CoFe [Pm-3m] was studied in r²SCAN, where its density of states within about 0.2 eV of the Fermi energy equals 0.396 states/eV per atom, its average band velocity magnitude at E_F equals 5.383 10⁵ m/s, its spin polarization near the Fermi level equals -32.29 % and its largest on-site spin moment equals 2.994 μB. Experimentally, it has an ordered moment of 2.9 μB (for Fe).
Within SCAN, L10 FeNi [P4/mmm] is found to have a net magnetic moment μ of 1.8 Bohr magnetons per atom. Experiment gives Fe0.5Ni0.5 (alloy, Fm-3m) a saturation moment per atom of 1.56 μB (single crystal, 300 K, disordered, volume magnetization).
hexagonal FeGe [P6/mmm] (+3.6% shear strain between [0001] and [1-100]) was studied in GGA-PBEsol, where its net magnetic moment μ equals 0.6 Bohr magnetons per atom. Measurements on FeGe (P213) find a net moment of 0.5 μB/atom (on a bulk sample).
TaMoPt4Si6 [Pm] was studied in GGA-PBE, where its minimum first-shell coordination distance d_min of Ta equals 2.583 Å and its maximum first-shell bond length around tantalum equals 2.971 Å.
A 2D slab of BiSb3Se2Te4 (uniaxial Δa/a_0 = +0.5%, with a the shortest lattice vector) was studied in HSE06@PBE, where its electron affinity (EA) equals 4.2 eV.
Li2AgBi [Fm-3m] was studied in LDA, where its density of states within about 0.2 eV of the Fermi energy equals 0.301 states/eV per atom and its average band velocity magnitude at E_F equals 7.607 10⁵ m/s.
Within HSEsol, LiCoF4 [P21/c] (ferromagnetic (001) planes stacked antiferromagnetically) is found to have a calculated band gap of 4.1 eV.
Within GGA-PBEsol, Rb4TiPtBr12 [P-3m1] (biaxially strained by +1.6% in the (0001) plane) is found to have a V/N of 33 Å³ per atom.
Within GGA-PBEsol, δ-Ni5Ga3 is found to have a V/N of 11 Å³ per atom. Experiment gives it a volume of 11.92 Å³/atom (diffraction).
Within LDA (VWN), MgMnF4 [Cmmm] (under uniaxial strain of +1% in the [010] direction) is found to have a largest on-site spin moment of 4.409 μB.
double perovskite Ba2YTaO6 [Fm-3m] was studied in GGA-PBE (remark: without LO-TO splitting), where its highest optical phonon frequency at Γ equals 796 1/cm.
Within WC, a 2D slab of SnSeTe (lattice fixed to that of MoSeTe) (remark: doubtful) is found to have a density of states within about 0.2 eV of the Fermi energy of 0.475 states/eV per atom.